MgPbSSe (P-6m2)
functional: PET-OMat-S (machine-learned potential)
volume: 24 Å³/atom

Au12ZnCu3 (Im-3m)
functional: PET-OMat-S (machine-learned potential)
volume: 17 Å³/atom

Ti4TaCo3 (P4/mmm)
functional: DFT (r2SCAN)
volume: 14 Å³/atom

KErTe2 (R-3m)
functional: PET-OMat-S (machine-learned potential)
volume: 36 Å³/atom
experiment: volume 34.06 Å³/atom (diffraction)

Ni₂RhTa (#123)
functional: PET-OMat-S (machine-learned potential)
volume: 13 Å³/atom

ordered Zr₀.₇₅Ti₀.₂₅SSe (#8)
functional: rVV10
volume: 24 Å³/atom

Pt₃TeSe₅ (#146)
functional: r2SCAN+D3(BJ)
volume: 22 Å³/atom

Ni₂TmP₂ (#139)
functional: MACE-MPA-0 (machine-learned potential)
volume: 14 Å³/atom

tungstia (WO₃) (#182)
functional: DFT (r2SCAN)
volume: 12 Å³/atom
experiment: WO3 (P21/c): volume 13.24 Å³/atom (diffraction)

ordered Hg₀.₂₅Zn₀.₇₅S (#38)
functional: WC
volume: 21 Å³/atom

rubidium silver bismuth chloride (Rb₂AgBiCl₆) (#87)
functional: hybrid DFT (HSE06)
volume: 31 Å³/atom

wurtzite aluminium antimonide
functional: PBEsol0
volume: 29 Å³/atom
experiment: AlSb (F-43m): volume 28.86 Å³/atom (diffraction)

Ba2ZnAsBi (P21/m)
functional: hybrid DFT (HSE06)
volume: 36 Å³/atom

gadolinium chromate(V) zircon
functional: MACE-MPA-0 (machine-learned potential)
volume: 14 Å³/atom
experiment: volume 13.66 Å³/atom (diffraction)

Ga₃YAs₄ (#25)
functional: DFT-PBEsol
volume: 25 Å³/atom

aluminium monoxycarbide (Al₂CO) (#122)
functional: SevenNet-l3i5+D3(BJ) (machine-learned potential)
volume: 11 Å³/atom

Zn₂Sn₂PBi₃ (#5)
functional: DFT-PBEsol
volume: 31 Å³/atom

MgBa₂SeO₆ (#225)
functional: DFT (r2SCAN)
volume: 13 Å³/atom

TaZr₂S₅Te (#8)
functional: vdW-DF3-opt1
volume: 23 Å³/atom

Ga₇Zr₃ (#12)
functional: DFT (r2SCAN)
volume: 17 Å³/atom

Hf₄O₅ (#87)
functional: MACE-MPA-0 (machine-learned potential)
volume: 12 Å³/atom

CsBr2 (I4/mmm)
functional: SevenNet-0+D3(BJ) (machine-learned potential)
volume: 44 Å³/atom

Cu₆Ni (#2)
functional: DFT-PBEsol
volume: 11 Å³/atom

ordered In₀.₄Ga₀.₆As₀.₆Sb₀.₄ (#8)
functional: r2SCAN+D3(BJ)-ATM
volume: 27 Å³/atom

CaSc2Pd2 (P4/mbm)
functional: PET-MAD-S 1.6 (machine-learned potential)
volume: 21 Å³/atom

Hf4ZnInC2 (P-6m2)
functional: PET-MAD-S 1.6 (machine-learned potential)
volume: 17 Å³/atom

AuPt₅ (#123)
functional: EAM (force field)
volume: 16 Å³/atom

AlAu₂Ti (#225)
functional: DFT-PBEsol
volume: 16 Å³/atom

InZn₃Co₈Mn₄ (#221)
functional: DFT-PBEsol
volume: 11 Å³/atom

rocksalt strontium monosulfide (#225)
functional: PET-OMat-S (machine-learned potential)
volume: 28 Å³/atom
experiment: volume 27.27 Å³/atom (diffraction)

Nb₂CSe₂ (#12)
functional: r2SCAN+D3(BJ)
volume: 17 Å³/atom

alpha-ditantalum carbide (#164)
functional: HSE12s
volume: 14 Å³/atom
experiment: volume 13.77 Å³/atom (293 K, diffraction)